Crystal & Symmetry & System & Theory & Remark & Static relative permittivity & measured \\
\hline
trigonal ordered Ga$_{0.25}$Al$_{0.75}$N & P3m1 & -1.6% uniaxial strain along [0001] & DFT-PBEsol & - & 9 & - \\
orthorhombic HInO$_{2}$ & Pmn2$_{1}$ & - & DFT-PBE & - & 12 & - \\
trigonal Na$_{3}$Cl$_{2}$I & P$\bar{3}$m1 & +1.6% biaxial strain in the (0001) plane & DFT-PBE & - & 8 & - \\
Mg3ZnO4 & Imm2 & -1% uniaxial strain along [100] & DFT-PBE & - & 10 & - \\
w-BN & - & -1.5% biaxial strain in the (0001) plane & DFT-PBE & - & 7 & unstrained BN (phase not stated): static permittivity 7.1 \\
Mg4GeSiO8 & P3m1 & - & DFT-PBEsol & - & 8 & - \\
hexagonal Li$_{3}$N (lithium nitride) & P6/mmm & +2% biaxial strain in the (0001) plane, other dimensions held & DFT-PBE & doubtful & 12 & unstrained Li3N (P6/mmm): static permittivity 6 (along c, infrared reflectivity) \\
trigonal Rb$_{2}$SnF$_{6}$ (rubidium tin fluoride) & P$\bar{3}$m1 & - & DFT-PBE & - & 8 & - \\
orthorhombic ZnCd$_{2}$S$_{2}$Se & Imm2 & -1.6% biaxial strain in the (010) plane & DFT-PBE & doubtful & 10 & - \\
wurtzite AlN & P63mc & - & r2SCAN+D4 & - & 8 & static permittivity 8.5 (wurtzite, approximate) \\
tetragonal Sr$_{2}$TiSnO$_{6}$ (strontium titanium tin oxide) & I4/m & at 8 GPa & DFT-PBE & - & 27 & - \\
β-Si3N4 & P63/m & started as P63 & DFT-PBEsol & - & 8 & static permittivity 7.9 (β, ceramic, 298 K) \\
WMoS4 & P-6m2 & +1.5% biaxial strain in the (0001) plane & PBE+D3(BJ) & - & 12 & - \\
K2Te & Fm-3m & +1.8% shear strain between [001] and [110] & DFT-PBE & - & 6 & - \\
BC2N & Pmm2 & +3% uniaxial strain along [010] & DFT-PBE & - & 8 & - \\
cubic Ca$_{3}$PCl$_{3}$ & Pm$\bar{3}$m & - & DFT-PBEsol & - & 10 & - \\